Simulation summary

## TiNbNi2Zn2 in P-3m1
SevenNet-l3i5 (machine-learned potential) results
volume: 14.0 Å³ per atom

## FeGaPt2 in I4/mmm, uniaxial [001] strain of +1%
PET-OMat-S (machine-learned potential) results
volume: 14.6 Å³ per atom

## LaSe2 in P4/nmm
AM05 results
volume: 25.4 Å³ per atom

## CdCoFe14 in Cmmm, (001) in-plane biaxial strain of -1.2%
r2SCAN results
volume: 12.0 Å³ per atom

## CuMnRbTe2 in I-4m2, uniaxial [001] strain of -2.4%
PBEsol results
volume: 27.2 Å³ per atom

## Ni3V2 in I4/mmm
r2SCAN results
volume: 11.4 Å³ per atom

## CaCu4Mg4Sc in P-1
HSE12s results
volume: 20.6 Å³ per atom

## Ni4Pd3Pt in I4/mmm, (001) in-plane biaxial strain of -3%
SevenNet-l3i5 (machine-learned potential) results
volume: 13.1 Å³ per atom

## Co7CuNi2 in P3m1, uniaxial [0001] strain of -1.2%
EAM (force field) results
volume: 11.1 Å³ per atom

## CoNi3 in P-6m2, +1.5% biaxial strain in the (0001) plane
CHGNet 0.3.0 (machine-learned potential) results
volume: 11.0 Å³ per atom

## NbNi7 in P-6m2
r2SCAN results
volume: 11.2 Å³ per atom

## PtS3Se3Sn2 in P3m1, (0001) in-plane biaxial strain of +1.6%
rev-vdW-DF2 results
volume: 22.9 Å³ per atom

## tetragonal GeO2
r2SCAN results
volume: 9.3 Å³ per atom
lab value: volume = 9.22 Å³/atom (diffraction)

## Ir7Zr in Fm-3m
LDA results
volume: 14.3 Å³ per atom

## Y3TaSe7 in Cmcm
PBEsol results
volume: 25.7 Å³ per atom

## Cu2In2S3Te in C2, at 3 GPa
r2SCAN results
volume: 22.3 Å³ per atom

## GeNi6Ta in P4/mmm
r2SCAN results
volume: 11.6 Å³ per atom

## Np in Im-3m
MS-B86bl results
volume: 16.6 Å³ per atom
lab value: Np (Pnma): volume = 19.22 Å³/atom (diffraction)

## Al2GaIn3Sb6 in C222
SevenNet-l3i5 (machine-learned potential) results
volume: 33.2 Å³ per atom

## Ni5In3 in Cmmm
SevenNet-l3i5 (machine-learned potential) results
volume: 14.4 Å³ per atom

## MgIn2Se2Te2 in C2
r2SCAN results
volume: 32.6 Å³ per atom

## Cd2K2PbTe4 in C2/m
MACE-MPA-0+D3(BJ) (machine-learned potential) results
volume: 34.4 Å³ per atom

## Mo5Ni4 in I4/mmm
PBEsol results
volume: 13.1 Å³ per atom

## Cr3Ta5 in P4/mmm
PBEsol results
volume: 15.2 Å³ per atom